1. ZnCdSSe in P-4m2: HSE12s theoretical largest spacing between adjacent energy levels near the Fermi level 2.195 eV, theoretical occupied-unoccupied gap 2.195 eV; vs observed: Cd0.5Zn0.5S0.5Se0.5 (wurtzite, P63mc): band gap 2.43 eV (film, 300 K, optical transmission)
2. Sn₄GeTe₅ in I4, Au substituting for Ge, 1 in every 4 substituted: WC theoretical largest spacing between adjacent energy levels near the Fermi level 0.269 eV, theoretical occupied-unoccupied gap 0.000 eV
3. Y₂CI₂ in R-3m, neutral C-on-I antisite defect, supercell size: 35 atoms: optB88-vdW theoretical largest spacing between adjacent energy levels near the Fermi level 0.270 eV, theoretical occupied-unoccupied gap 0.000 eV
4. Mo₃MgS₄ in P-1, Se substituting for S (site 3 of 4), 1 in every 16 substituted: HSE06 theoretical largest spacing between adjacent energy levels near the Fermi level 1.904 eV, theoretical occupied-unoccupied gap 1.904 eV
5. Mg3Cd3S4Te2 in Pm: HSE06 theoretical largest spacing between adjacent energy levels near the Fermi level 1.829 eV, theoretical occupied-unoccupied gap 1.829 eV
6. Co₂Ca₃O₆ in R-3c: HISS (remark: doubtful) theoretical largest spacing between adjacent energy levels near the Fermi level 3.129 eV; vs observed: Co2Ca3O6 (R-3c): band gap 1.35 eV (film, UV-visible absorption)
7. InCuSiSe₄ in I-4, neutral In-on-Cu antisite defect, supercell size: 35 atoms: HISS+SOC theoretical largest spacing between adjacent energy levels near the Fermi level 1.382 eV, theoretical occupied-unoccupied gap 1.282 eV
8. SrTa2V2O11 in Cm: WC theoretical largest spacing between adjacent energy levels near the Fermi level 2.675 eV, theoretical occupied-unoccupied gap 2.675 eV
9. Sr₃V₂O₈ (strontium orthovanadate) in R-3m, Rb substituting for Sr (6-fold site), 1 in every 12 substituted: PBEsol theoretical largest spacing between adjacent energy levels near the Fermi level 3.595 eV, theoretical occupied-unoccupied gap 0.000 eV; vs observed: undoped Sr3V2O8 (R-3m): optical gap 3.75 eV (powder, diffuse reflectance edge)
10. VAgSrO₄ in P2₁/m, Ti substituting for vanadium, 1 in every 4 substituted: HISS theoretical largest spacing between adjacent energy levels near the Fermi level 2.515 eV, theoretical occupied-unoccupied gap 2.166 eV, net spin magnetic moment per cell 1 Bohr magnetons, maximum site-projected spin moment 0.470 Bohr magnetons
11. Al₃Sc₂N₅ in Imm2, neutral N vacancy (next to 3 Al and 1 Sc), supercell size: 50 atoms: PBEsol theoretical largest spacing between adjacent energy levels near the Fermi level 1.686 eV, theoretical occupied-unoccupied gap 0.000 eV
12. Hg₃BeS₄ in Cm, neutral Hg vacancy (site 2 of 3), supercell size: 32 atoms: HSE06 (remark: doubtful: the run may have ended in a false, metastable or unconverged electronic or spin state) theoretical largest spacing between adjacent energy levels near the Fermi level 1.297 eV, theoretical occupied-unoccupied gap 0.000 eV
13. Zn₇CdSeTe₇ in P1: evGW0@r2SCAN theoretical largest spacing between adjacent energy levels near the Fermi level 2.042 eV, theoretical occupied-unoccupied gap 2.042 eV
14. Zn8SSe7 in R3m, neutral Zn vacancy (site 8 of 8), 48-atom cell: r²SCAN (remark: doubtful: the moment doesn't fit the electron count, so bands are partly filled on this k-mesh) theoretical largest spacing between adjacent energy levels near the Fermi level 1.576 eV, theoretical occupied-unoccupied gap 0.000 eV
15. ZrTiGe2O8 in Cm, neutral O vacancy (site 1 of 8), 36-atom cell: optB88-vdW theoretical largest spacing between adjacent energy levels near the Fermi level 1.788 eV, theoretical occupied-unoccupied gap 1.788 eV
16. HfO₂ (hafnium(IV) oxide) in P4₂/nmc, Co substituting for Hf, 12.5% Co substitution: PBEsol theoretical largest spacing between adjacent energy levels near the Fermi level 2.291 eV, theoretical occupied-unoccupied gap 0.601 eV; vs observed: undoped HfO2 (phase not stated): band gap 5.78 eV